DFT results

## GaAlO3 (R3c, no. 161)
DFT-PBE results
volume: 9.4 Å³ per atom

## PbTe (Cmcm)
WC results
volume: 33.8 Å³ per atom
experiment: PbTe (Fm-3m): volume 29.18 Å³/atom (diffraction)

## VMoS2Te2 (P3m1)
PBE+D3(BJ) results
volume: 20.4 Å³ per atom

## simple cubic Bi (Pm-3m, no. 221)
DFT-r2SCAN results
volume: 34.5 Å³ per atom
experiment: Bi (R-3m): volume 35.38 Å³/atom (diffraction)

## Al7InN4P4 (Cm)
DFT-PBE results
volume: 15.6 Å³ per atom

## BeZnSeTe (P3m1, no. 156), (0001)-plane biaxial strain: +3%
MACE-MPA-0 (machine-learned potential) results
volume: 24.4 Å³ per atom

## ScAl3O6 (R32, no. 155), R32 chemical order, 38% hetero-pairs
DFT-PBEsol results
volume: 9.3 Å³ per atom

## TiO2 (P42/nmc, no. 137)
PBEsol+SOC results
volume: 9.7 Å³ per atom
experiment: TiO2 (P42/mnm): volume 10.41 Å³/atom (diffraction)

## Ba3Hf3Al2 (P-4m2, no. 115), P = 6 GPa
DFT-PBEsol results
volume: 24.6 Å³ per atom

## demicheleite-(Cl) (BiSCl), (001)-plane biaxial strain: +1%
r2SCAN+D3(BJ) results
volume: 25.9 Å³ per atom
experiment: unstrained BiSCl (Pnma): volume 25.33 Å³/atom (diffraction)

## W3VSi8 (P2/m, no. 10)
PET-OMAD-S (machine-learned potential) results
volume: 13.2 Å³ per atom

## YScAl2N4 (Pmmm, no. 47)
MACE-MPA-0 (machine-learned potential) results
volume: 11.2 Å³ per atom

## PbGe3Se4 (Pm, no. 6)
optB88-vdW results
volume: 27.0 Å³ per atom

## MnCd2Zn3O6 (P3m1, no. 156)
DFT-PBE results
volume: 14.0 Å³ per atom

## rock-salt ScN (Fm-3m)
DFT (LDA) results
volume: 10.9 Å³ per atom
experiment: volume 10.94 Å³/atom (diffraction)

## Ba3ZrHf2O9 (P4/mmm, no. 123), (001)-plane biaxial strain: +1%
DFT-PBEsol results
volume: 14.6 Å³ per atom

## SnSiGe2 (R3m, no. 160), (0001)-plane biaxial strain: +2.4%
MACE-MPA-0 (machine-learned potential) results
volume: 26.1 Å³ per atom

## K2InBiI6 (Fm-3m, no. 225), P = 4.5 GPa
AM05 results
volume: 40.3 Å³ per atom

## CeO (R3m), at 3 GPa
DFT-PBEsol results
remark: not the ground state
volume: 19.1 Å³ per atom

## HfWN2 (P-6m2, no. 187), uniaxial strain ∥ [1-100]: -1.5%
PET-OMat-S (machine-learned potential) results
volume: 11.1 Å³ per atom

## CuAuSn8 (C222, no. 21)
DFT-r2SCAN results
volume: 24.7 Å³ per atom

## Pb3ZrNb2O9 (P4mm, no. 99), uniaxial strain ∥ [001]: +1.6%
MACE-MPA-0 (machine-learned potential) results
volume: 14.5 Å³ per atom

## Li2TaOsO6 (R3, no. 146), (0001)-plane biaxial strain: -1.2%
PET-OMat-S (machine-learned potential) results
volume: 10.5 Å³ per atom

## Ag2PdAl (F-43m, no. 216)
vdW-DF results
volume: 17.3 Å³ per atom